{"formula": "ordered GeS0.5Se0.5", "sg": "Pmm2", "xc": "GGA-PBE", "heat of formation [eV per atom]": -0.21}
{"formula": "La2RhCoZn2", "sg": "Pnma", "xc": "GGA-PBE", "average volume per atom [Å³/atom]": 20.2}
{"formula": "SrCaHf2O6", "sg": "Pmm2", "xc": "WC", "remark": "doubtful: it includes the strain energy of another functional's geometry", "heat of formation [eV per atom]": -3.48}
{"formula": "Si3CSn2", "sg": "P3m1", "case": "+3% (0001) biaxial strain", "xc": "r²SCAN", "relative change in the (0001) interplanar spacing [%]": -1.074}
{"formula": "YScFe4", "sg": "F-43m", "case": "-1.5% (001) biaxial strain", "xc": "PBE+rVV10L", "DOS near EF (about ±0.2 eV) [states/eV per atom]": 0.805, "degree of spin polarisation around EF [%]": 10.17, "largest single-site spin moment (m_max) [μB]": 1.604}
{"formula": "HfSi3C4", "sg": "P3m1", "xc": "MACE-MPA-0 (machine-learned potential)", "single-crystal elastic constant C11 [GPa]": 318.2, "single-crystal elastic constant C12 [GPa]": 121.6, "single-crystal elastic constant C13 [GPa]": 112.0, "single-crystal elastic constant C33 [GPa]": 328.9, "single-crystal elastic constant C44 [GPa]": -28.32}
{"formula": "HoB2", "sg": "P6/mmm", "expt.": "a = 3.283, c = 3.815 Å (polycrystal, powder X-ray diffraction), density = 8.72 g/cm³ (hexagonal, theoretical density)", "xc": "GGA-PBE", "lattice constant a [Å]": 3.263, "unit cell dimension c [Å]": 3.856, "density ρ [g/cc]": 8.712, "avg. NN distance rNN [Å]": 2.154, "minimum first-shell distance around B [Å]": 1.884, "longest center-to-vertex distance in the B coordination polyhedron [Å]": 1.884}
{"formula": "AuO2", "sg": "Cmcm", "xc": "r²SCAN", "remark": "doubtful: it includes the strain energy of another functional's geometry", "heat of formation [eV per atom]": 0.21}